Simulation summary

With GFN1-xTB (tight binding), we obtain for Pb4SnSe3Te2 (space group R3m) (+0.75% biaxial strain parallel to (11-20)) a V/N of 27.0 Å3/atom.
With rigid-ion Morse (force field), we obtain for barium calcium titanium oxide (BaCaTi2O6) (space group Cm) (remark: doubtful) a V/N of 12.1 Å3/atom.
With r2SCAN, we obtain for BaScSiF (space group P4/nmm) a V/N of 25.2 Å3/atom.
With PBEsol, we obtain for zirconium platinum iridium silicide (Zr2PtIr3Si4) (space group P-4m2) a V/N of 15.6 Å3/atom.
Calculations on Hg3Zn2S5 (space group I-4m2) (+1% uniaxial strain along [001]) with r2SCAN yield a V/N of 23.3 Å3/atom.
Calculations on Sc5SiTe4 (space group I4/m) with PET-OMAD-S (machine-learned potential) yield a V/N of 23.5 Å3/atom.
Calculations on AuNCO (space group Cmcm) (under 8 GPa pressure) with SevenNet-l3i5+D3(BJ) (machine-learned potential) yield a V/N of 11.8 Å3/atom.
With HSE06+D3, we obtain for C2Cl4N3P (space group Cmcm) (under 0.5 GPa pressure) a V/N of 19.5 Å3/atom.
With r²SCAN+D3(BJ), we obtain for Pd3SeS5 (space group R3) (-2% biaxial strain parallel to (0001)) a V/N of 17.9 Å3/atom.
With SevenNet-0 (machine-learned potential), we obtain for intermetallic Cu3Mg (space group Pm-3m) a V/N of 13.3 Å3/atom.
With rSCAN, we obtain for NaAlSiS4 (space group I-4) a V/N of 23.4 Å3/atom.
Calculations on Ba3V2O8 (space group R-3m) (+0.5% uniaxial strain along [1-100]) with r2SCAN yield a V/N of 15.9 Å3/atom. When unstrained Ba3V2O8 (R-3m) is measured, the volume is 15.79 Å³/atom (diffraction).
Calculations on BaAgPO4 (space group P-42c) with LAK yield a V/N of 20.1 Å3/atom.
Calculations on AlGaTe2 (space group P4/nmm) (-1% biaxial strain in the (001) plane) with r2SCAN yield a V/N of 24.7 Å3/atom.
Calculations on Ga2Se2Te (space group I4_1md) (+1.5% biaxial strain parallel to (001)) with LDA yield a V/N of 28.1 Å3/atom. Experimentally, unstrained Ga2Se2Te (I41md) has a volume of 28.26 Å³/atom (diffraction).
With r²SCAN+rVV10, we obtain for SnGeSeTe (space group R3m) a V/N of 27.2 Å3/atom.
Calculations on SnS (tin monosulfide) (space group P6_3/mmc) with mBEEF yield a V/N of 25.2 Å3/atom. Experimentally, SnS (Pnma) has a volume of 24.54 Å³/atom (diffraction).
Calculations on HfPbSi2O8 (space group P3) with MACE-MPA-0 (machine-learned potential) yield a V/N of 21.2 Å3/atom.
With PBEsol, we obtain for BaGaBO4 (space group Pnma) a V/N of 12.3 Å3/atom.
Calculations on LaHfSbO6 (space group P312) (-1% biaxial strain parallel to (11-20)) with PBEsol yield a V/N of 14.1 Å3/atom.
With r²SCAN+rVV10, we obtain for intermetallic Ta4Pt5Pd (space group P4/mmm) (+1.5% uniaxial deformation along [100]) a V/N of 15.9 Å3/atom.
Calculations on V2Sn (space group I4/mmm) (+1.5% biaxial strain in the (001) plane) with PBEsol yield a V/N of 15.6 Å3/atom.
Calculations on IrGa (space group P21/c) with HSE06 yield a V/N of 14.1 Å3/atom. When IrGa (Pm-3m) is measured, the volume is 13.55 Å³/atom (diffraction).
Calculations on BiSb3S3Te3 (space group Imm2) (under 4 GPa pressure) with PBEsol yield a V/N of 25.1 Å3/atom.
Calculations on intermetallic Pt3Ni7 (space group Amm2) with r2SCAN yield a V/N of 12.1 Å3/atom.
With SCAN, we obtain for Hg6SSeTe4 (space group P3m1) a V/N of 31.9 Å3/atom.
With r2SCAN, we obtain for Na3AuTe2 (space group I4132) a V/N of 30.3 Å3/atom.
Calculations on tantalum nickel silicide (TaNi2Si2) (space group I4/mmm) with PBEsol yield a V/N of 12.6 Å3/atom.
Calculations on Zn3Hg3Se5Te (space group C2/m) with r2SCAN yield a V/N of 23.0 Å3/atom.
Calculations on intermetallic Ir8FeCo (space group Cmmm) with PBEsol yield a V/N of 13.4 Å3/atom.
With r²SCAN+D3(BJ), we obtain for orthorhombic mercuric oxide (-1.5% uniaxial deformation along [100]) a V/N of 16.2 Å3/atom. In experiments on unstrained HgO (Pnma), the volume is 16.07 Å³/atom (diffraction).
Calculations on NbB2 (niobium diboride) (space group P6_3/mmc) with PBEsol yield a V/N of 9.7 Å3/atom.